First-principles data

cubic LaAlO₃ in Pm3̄m, uniaxial [110] strain of +3% by PBE+D4 => mean atomic volume 11 Å^3/atom; vs observed: unstrained LaAlO3 (Pm-3m): volume = 11.11 Å³/atom (diffraction)
ordered Ge₀.₅Si₀.₅O₂ in Cmmm by MACE-MPA-0+D3(BJ) (machine-learned potential) => mean atomic volume 9 Å^3/atom
ordered Ba₀.₅Ca₀.₅TiO₃ in P4/mmm by PBE => mean atomic volume 12 Å^3/atom
ordered Sn₀.₂₅Ge₀.₇₅Te in C2/m, uniaxial [100] strain of -3.6% by LDA => mean atomic volume 26 Å^3/atom
B2Al3P4As in R3m by PBEsol => mean atomic volume 17 Å^3/atom
AlGaSb2 in P4/mmm by r2SCAN => mean atomic volume 24 Å^3/atom
ZnSiO₃ in Ibam by rigid-ion Morse (force field) => mean atomic volume 14 Å^3/atom; vs observed: ZnSiO3 (C2/c): volume = 11.05 Å³/atom (diffraction)
L12 YAl₃ by MACE-MPA-0 (machine-learned potential) => mean atomic volume 19 Å^3/atom
Mn₃AlC in Pm3̄m, pressurized to 10 GPa by PBE => mean atomic volume 11 Å^3/atom
Ba2AlSbO6 in P4/mmm by PBEsol => mean atomic volume 13 Å^3/atom
rock salt NbC by SCAN => mean atomic volume 11 Å^3/atom; vs observed: volume = 11.16 Å³/atom (diffraction)
YTaO₄ in P2₁/c by SevenNet-0 (machine-learned potential) => mean atomic volume 13 Å^3/atom; vs observed: YTaO4 (P2/c): volume = 12.21 Å³/atom (diffraction)
ZrSi4C3Ge2 in R3m, at 3 GPa by GFN1-xTB (tight binding) (remark: doubtful: this method may have relaxed the cell to another structure than the given one) => mean atomic volume 16 Å^3/atom
HgZn₂S₃ in P6₃mc by MACE-MPA-0 (machine-learned potential) => mean atomic volume 22 Å^3/atom
Hg₆Si₂O₇ in C2/m by PET-MAD-S 1.6+D3(BJ) (machine-learned potential) => mean atomic volume 17 Å^3/atom; vs observed: volume = 16.74 Å³/atom (diffraction)
Li₂SbNbO₆ in R3̄ by MACE-MPA-0+D3(BJ) (machine-learned potential) => mean atomic volume 11 Å^3/atom
Hf₅CN₄ in C2/m, uniaxial [010] strain of -0.5% by PBE => mean atomic volume 12 Å^3/atom
W3MoO12 in P4mm, +0.75% biaxial strain in the (001) plane by PBEsol => mean atomic volume 14 Å^3/atom
Sc2AsPO8 in I-4m2, +1% uniaxial strain along [100] by PBE => mean atomic volume 12 Å^3/atom
AsSbSeTe2 in R3m by LDA => mean atomic volume 27 Å^3/atom
cubic CsPbCl₃ by PBE => mean atomic volume 38 Å^3/atom; vs observed: volume = 35.22 Å³/atom (diffraction)
Ru₂IrNi in Pmm2, uniaxial [100] strain of +1.5% by PBE => mean atomic volume 13 Å^3/atom
TiMoRu₂ in P4/mmm by r2SCAN => mean atomic volume 15 Å^3/atom
ordered Mg₀.₇₅Zn₀.₂₅O in R3̄m, (101̄0) plane strained biaxially by -2.25% by rigid-ion Morse (force field) => mean atomic volume 9 Å^3/atom